Calculated properties

Formula; Space group; System; experimental value; Functional; V/N [Å3/atom]
ZnInAlS₄; P3m1; no spin; -; DFT-r2SCAN; 21.4
Sr4H7; Pm; -; -; DFT-r2SCAN; 16.6
BaVSi₂O₇; Cmcm; -; -; r2SCAN+U; 13.2
Gd₃MoO₇; P2₁2₁2₁; -; -; r2SCAN+U; 13.4
Sc4SbTe4; I4/m; -; -; DFT-r2SCAN; 28.0
Fe2NiB; I-4; -; -; DFT-r2SCAN; 9.7
LaNbSi; P4/nmm; -; -; DFT-PBEsol; 22.2
scheelite-type CaWO₄; -; -; volume = 13.03 Å³/atom (diffraction); r2SCAN+U; 13.0
LaNiCd; Cmcm; -; -; DFT-r2SCAN; 22.5
TaRhGe; Pnma; -; -; DFT-r2SCAN; 15.2
La₃Ni₄Si₄; Immm; -; -; DFT-r2SCAN; 18.5
ErNbSi; I4/mmm; -; -; DFT-r2SCAN; 20.1